HSE06 predicts that monoclinic MgLa2HfO6 in C2/m has a calculated band gap of 5.8 eV.
MACE-MPA-0 (machine-learned potential) predicts that tetragonal FeCo4Ga3 in P4/mmm has a volume of 12 Å³ per atom.
PBEsol gives orthorhombic C5Si3 in Amm2 a density of states within about 0.2 eV of the Fermi level of 0.130 states/eV per atom.
r2SCAN+SOC gives tetragonal Cs4TlCl5 in I4 (under uniaxial strain of +1.2% in the [100] direction) an energy relative to the unstrained cell of 0.345 meV/atom and a uniaxial stress, positive in tension of 0.225 GPa.
HSE06+D3(BJ) gives trigonal HfZrPtSe6 in P3m1 (under +2.25% shear between [11-20] and [1-100]) (remark: doubtful: the gap is so narrow that the bands may be crossed or inverted) a calculated band gap of 0.1 eV.
HSE06+BSE predicts that tetragonal Zr3GeO8 in I-42m (+2% (110) biaxial strain, out-of-plane dimension fixed) has a binding energy of the lowest direct exciton of 0.594 eV, an energy of the lowest bright exciton of 5.351 eV and a refractive index at 589 nm with excitons of 2.243.
HSE06 predicts that trigonal InGa3P3Sb in P3m1 has a volume of 24 Å³ per atom.
WC gives tetragonal GaAl4Sb5 in I-4m2 a mean electron mass of 0.10 electron masses.
PBEsol predicts that orthorhombic Si2CN4 in Aea2 ((001) biaxial strain, ε = -1%) has an energy relative to the unstrained cell of 3.328 meV/atom and a mean in-plane stress, positive in tension of -3.848 GPa.
HSE06 gives B1 indium monophosphide a volume of 21 Å³ per atom. In experiments on InP (F-43m), the volume is 25.03 Å³/atom (diffraction).
PBEsol gives orthorhombic Ti8PbGe3 in Imm2 (at 7.5 GPa) a density of states within about 0.4 eV of the Fermi level of 0.777 states/eV per atom.
HSEsol predicts that orthorhombic Ta2ZnAl in Amm2 ((001) biaxial strain, ε = +2%) has a volume of 16 Å³ per atom.
MACE-MPA-0 (machine-learned potential) predicts that hexagonal AuAl in P6/mmm has a volume of 20 Å³ per atom.
PBEsol gives tetragonal Ag2ZnSiO4 in I-42m (remark: without LO-TO splitting) a top optical phonon of 855 cm⁻¹.
r2SCAN gives tetragonal Co8SiGe in P4/m an energy of formation of -0.1 eV per atom.
r2SCAN predicts that monoclinic KLiSnS2 in C2/m (at 2 GPa) has a volume of 24 Å³ per atom.
r2SCAN predicts that monoclinic Zn2Ge2P3Sb in C2 (under uniaxial strain of -2.4% in the [010] direction) has a lowest optical phonon at the zone centre (negative if imaginary) of 81.94 cm⁻¹.
N12 gives trigonal TiAlSi in P3212 an energy of formation of -0.5 eV per atom.
BEEF-vdW predicts that monoclinic ZrTiTe4Br4 in C2 has a hole mass (harmonic mean over directions) of 1.607 m_e.
PBEsol predicts that tetragonal Cu2MgCl4 in P-42m has an energy of formation of -1.0 eV per atom.
GLLB-SC gives wurtzite BAs in P63mc (at 8 GPa) a calculated band gap of 1.6 eV. In experiments on BAs (zincblende, F-43m) at ambient pressure, the band gap is 1.83 eV (single crystal, UV-Vis transmission).
HSE06 predicts that hexagonal Hf3N in P6322 has a density of states within about 0.4 eV of the Fermi level of 0.277 states/eV per atom.
GFN1-xTB (tight binding) gives B20 CoSi in P213 (-1.2% uniaxial strain along [110]) an energy relative to the unstrained cell of 1.047 meV/atom and a uniaxial stress, positive in tension of -2.474 GPa.
LDA gives orthorhombic TiRuC in Pmn21 an energy of formation of -0.5 eV per atom.
PET-OMat-S (machine-learned potential) predicts that tetragonal HfPbSi2O8 in I-4m2 (remark: without LO-TO splitting) has a top optical phonon of 956 cm⁻¹.
PET-MAD-S 1.6 (machine-learned potential) gives monoclinic TaRh in P2/m a lowest optical phonon at the zone centre (negative if imaginary) of 55.95 cm⁻¹.
r2SCAN gives Sn8PbSi in I-4 a lowest optical phonon at the zone centre (negative if imaginary) of 46.44 cm⁻¹.
DSH gives orthorhombic RbCa2TaO5 in Immm a calculated smallest direct gap of 6.423 eV.
PET-OMat-S (machine-learned potential) gives K3InBr4 in I4/mmm (+2.4% biaxial strain in the (001) plane) an energy relative to the unstrained cell of 4.153 meV/atom and a mean in-plane stress, positive in tension of 0.682 GPa.
PBEsol predicts that orthorhombic W2IrPt in Pmmm has a density of states within about 0.2 eV of the Fermi level of 0.564 states/eV per atom, a mean Fermi velocity of 4.797 10⁵ m/s, a shear modulus (Hill average) of 192.4 GPa, a Young's modulus (Hill average) of 486.1 GPa, a Drude plasma energy (mean over directions) of 5.826 eV and a resistivity times mean free path, ρλ (mean over directions) of 9.537 10⁻¹⁶ Ω m².
PBEsol gives rhombohedral HfInSe2 in R-3m a resistivity times mean free path, ρλ (mean over directions) of 18.23 10⁻¹⁶ Ω m², a resistivity times mean free path, ρλ (in the basal plane) of 13.89 10⁻¹⁶ Ω m², a resistivity times mean free path, ρλ (along c) of 48.67 10⁻¹⁶ Ω m² and a Poisson's ratio (Hill average) of 0.360.
PET-MAD-S 1.6 (machine-learned potential) predicts that Ba2Al in I4/mmm has a bulk modulus of 11 GPa.